| Formula | Symmetry | Theory | Cell volume per atom [Å^3/atom] | experiment |
|---|---|---|---|---|
| Na2LiMnF6 | Fm-3m | PBEsol | 12 | - |
| cubic Te | Pm-3m | PBEsol | 31 | Te (P3121): volume = 33.99 Å³/atom (diffraction) |